Calculated properties

- anhydrous calcium sulfate (F-43m, no. 216), +2% uniaxial deformation along [111]: r2SCAN (remark: without LO-TO splitting) top optical phonon 1124 cm⁻¹ [lab value: unstrained CaSO4 (Cmcm): highest zone-centre phonon = 1160 cm⁻¹ (Raman)]
- PtPdSi (F-43m, no. 216): LDA (remark: without LO-TO splitting) top optical phonon 339 cm⁻¹
- Be₂BiI (P3m1, no. 156): r2SCAN+D3(BJ) (remark: without LO-TO splitting) top optical phonon 561 cm⁻¹
- ScAlN2 (R-3m): rev-vdW-DF2 (remark: without LO-TO splitting) top optical phonon 680 cm⁻¹
- boron nitride, 2D sheet: PBE (remark: without LO-TO splitting) top optical phonon 1339 cm⁻¹
- SnGe₂O₆ (C2/c, no. 15): PET-MAD-S 1.6 (machine-learned potential) (remark: without LO-TO splitting) top optical phonon 960 cm⁻¹
- SnZn3O4 (P4/mmm): PBEsol (remark: without LO-TO splitting) top optical phonon 517 cm⁻¹
- rock salt titanium(III) nitride (Fm-3m, no. 225): PBE (remark: without LO-TO splitting) top optical phonon 504 cm⁻¹
- CoAgAl₂ (P4/mmm, no. 123), +2% uniaxial deformation along [001]: MACE-MPA-0 (machine-learned potential) (remark: without LO-TO splitting) top optical phonon 332 cm⁻¹
- In₂GaPAs₂ (Imm2, no. 44): PBE (remark: without LO-TO splitting) top optical phonon 303 cm⁻¹
- c-sodium tetrathioantimonate, under +2.25% shear between [001] and [110]: PBEsol (remark: without LO-TO splitting) top optical phonon 372 cm⁻¹
- SiGe (P-3m1, no. 164), -1.5% uniaxial deformation along [0001]: Tersoff (force field) (remark: without LO-TO splitting) top optical phonon 517 cm⁻¹ [lab value: Si0.5Ge0.5 (diamond-type random alloy, Fd-3m): highest zone-centre phonon = 490 cm⁻¹ (film, 300 K, Raman scattering)]
- PbSb (Fm-3m): PET-OMat-S (machine-learned potential) (remark: without LO-TO splitting) top optical phonon 64 cm⁻¹
- elemental thallium (P6₃/mmc, no. 194): r2SCAN (remark: doubtful: the k-mesh, or the interpolation on it, may be too coarse; without LO-TO splitting) top optical phonon 85 cm⁻¹
- HfSeS (P-3m1), +3% biaxial strain in the (0001) plane: r2SCAN+rVV10 (remark: without LO-TO splitting) top optical phonon 306 cm⁻¹
- Lu₂InGaO₆ (P-3m1, no. 164): SevenNet-l3i5 (machine-learned potential) (remark: without LO-TO splitting) top optical phonon 615 cm⁻¹